Computed values

C2HN7O6 in P21/c / HSE06 hybrid DFT / calculated least direct gap 4.81 eV
ordered HgSn0.5Si0.5P2 in I-4, (1 2 3) slab / r2SCAN+rVV10 / surface energy 0.83 J/m2
Ge2VO6 in C2/c / HSE06 hybrid DFT (remark: the magnetic order is undecided) / largest atomic moment 0.77 μB / magnetisation 0.10 T / lead of parallel spins over the best other order 0.0 meV per magnetic atom
CoFeMn2 in F-43m / r2SCAN meta-GGA / shear modulus 54 GPa / Young's modulus 142 GPa
Ti3W13 in Pm-3m / r2SCAN meta-GGA / shear modulus 110 GPa / Young's modulus 291 GPa
spinel-type AlFe2O4 / r2SCAN meta-GGA / net magnetic moment 1.29 μB/atom
Cu2HgSnTeSe3 in Cm / r2SCAN+rVV10 / shear modulus 20 GPa / Young's modulus 55 GPa
V2SiO5 in P-1 / r2SCAN meta-GGA (remark: the magnetic order is undecided) / largest atomic moment 1.48 μB / magnetisation 0.00 T / lead of parallel spins over the best other order -34 meV per magnetic atom
ordered Ba0.25Sr0.75TiO3 in I4mm / an optimally tuned hybrid with spin-orbit coupling / calculated band gap 3.71 eV; vs experimental value: Ba0.25Sr0.75TiO3 (alloy, Pm-3m): band gap = 3.4 eV (film, UV-vis spectrophotometry)
Cd4GeSe6 in Cc, (1 0 1) slab / r2SCAN+rVV10 / surface energy 0.49 J/m2
AgCs3Te2 in R-3c / r2SCAN+rVV10 / shear modulus 3 GPa / Young's modulus 7 GPa
Ga3YN4 in Cm / r2SCAN meta-GGA / formation energy -0.76 eV/atom
PtMg2Y in Cmcm / r2SCAN meta-GGA / net magnetic moment 0.00 μB/atom
Ir17MnLa27 in P1 / r2SCAN meta-GGA / volume 27.0 Å³/atom
SnHgLi2Te4 in I-42m / r2SCAN+rVV10 / formation energy -0.55 eV/atom
Y3GaS6 in Cmc21, (131) surface / r2SCAN meta-GGA / surface energy 0.69 J/m2
niobium oxide dibromide in Immm, NSP calculation / r2SCAN meta-GGA / volume 25.4 Å³/atom
TaZrN3 in Ibca, (1 1 1) slab / r2SCAN meta-GGA / ionization energy 5.48 eV
ScMn8Y7Te8O48 in P-1 / r2SCAN+U / bulk modulus 152 GPa
Nb7P4 in C2/m, (0 0 1) slab / r2SCAN meta-GGA / surface energy 2.21 J/m2
Cu3AsS4 in I-42m / HSE06 hybrid DFT / calculated least direct gap 1.25 eV / calculated band gap with spin-orbit coupling 1.17 eV / density 4.43 g/cm³ / energy above competing phases -31 meV/atom; vs experimental value: band gap = 1.2 eV, density = 4.4 g/cm³ (luzonite, specific gravity of mineral)
PbZn15Ti16O48 in R3 / HSEsol / net magnetic moment 0.00 μB/atom
CrTiVTe4 in Cm / r2SCAN meta-GGA / elongation of the equilibrium shape 1.033 / flatness of the equilibrium shape 1.56 / share of the equilibrium shape on its main form of face 43 % / mean surface energy of the equilibrium shape 0.43 J/m² / formation energy of a 5 nm particle -0.551 eV per atom / sphericity of the equilibrium shape 0.85
W2Mo3Si3 in Ibam, (321) surface / r2SCAN meta-GGA / surface energy 2.57 J/m2
Al2GaN3 in Cm / r2SCAN meta-GGA / volume 10.7 Å³/atom
VRu2Be in Fm-3m / r2SCAN meta-GGA / density 8.98 g/cm³ / cohesive energy 5.67 eV/atom / states at Fermi level 0.768 per eV per atom
Ba3Li4As4 in Immm / r2SCAN+rVV10 / shear modulus 29 GPa / Young's modulus 70 GPa
Au2Bi3 in P63/mmc / r2SCANh / formation energy 0.03 eV/atom
Rh2MgGe in Fm-3m, (3 3 1) slab / r2SCAN meta-GGA / work function 4.15 eV
Ca2CuGa in P21/m / DFT (PBEsol) / formation energy -0.27 eV/atom
TiIr in P4/mmm / r2SCAN meta-GGA / volume 14.9 Å³/atom; vs experimental value: volume = 14.74 Å³/atom (diffraction)
magnesium boron nitride in P4/mmm, P_N defect / the study of a defect (r2SCAN, against HSE06's band edges) / defect's formation energy in mid-gap, under the growth that favours it 2.63 eV / defect's formation energy in mid-gap on its cheapest site, under the growth that favours it 2.63 eV